Calculated properties

vdW-DF-C09 gives BiAuF6 in Fm-3m (remark: doubtful: a missing or small moment may come from starting with too little spin, or none) a density of states N(E) averaged over approximately EF ± 0.2 eV of 0.439 states/eV per atom. OFR2 predicts that the Sr-In compound Sr2In in I4/mmm has an E_form of -0.35 eV atom⁻¹. r2SCAN+D4 gives 6H-SiC in P63mc ((10-10)-plane biaxial strain: -1%) an E_strained − E_unstrained of 3.792 meV/atom and a mean in-plane stress (negative in compression) of -6.014 GPa. TM gives Heusler InCu2Lu in Fm-3m an average volume per atom of 16.7 Å³ per atom. In experiments on it, the volume is 17.24 Å³/atom (diffraction). PBEsol predicts that Ca4PBiBrCl in P2/m has a transverse elastic wave velocity in the polycrystal of 2.058 km s⁻¹ and a θD from the mean sound velocity of 224.0 K. MACE-MPA-0 (machine-learned potential) gives the Hf-Ru-Ir-Al compound HfRuIrAl in F-43m (remark: without LO-TO splitting) a highest-frequency Γ mode without LO–TO splitting of 287 1/cm. r²SCAN predicts that ordered In0.2Ga0.2Al0.6P in Imm2 (biaxially strained by +1% in the (001) plane, cell otherwise fixed) (remark: without LO-TO splitting) has a highest-frequency Γ mode without LO–TO splitting of 459 1/cm. r²SCAN predicts that Li3PTeSe3 in Cm (biaxially strained by +1.5% in the (100) plane, cell otherwise fixed) has a static εr of 8.8. SevenNet-l3i5+D3(BJ) (machine-learned potential) gives SbScSe2Te in Cm an average volume per atom of 26.8 Å³ per atom. r²SCAN predicts that A15 Nb3Pt in Pm-3n has an average volume per atom of 17.3 Å³ per atom. Experiment gives it a volume of 16.96 Å³/atom (diffraction). B1WC gives RbScO2 in P4/nmm a calculated smallest valence-to-conduction band gap at the same k-point of 5.130 eV. PBEsol predicts that ordered In0.75Ga0.25As0.25Sb0.75 in R3m has an isotropic shear modulus μ (Hill approximation) of 22.82 GPa, a Young's modulus (Voigt–Reuss–Hill average) of 58.92 GPa, an elastic constant C11 of 80.13 GPa, an elastic constant C12 of 32.18 GPa, an elastic constant C13 of 27.23 GPa and an elastic constant C33 of 89.37 GPa.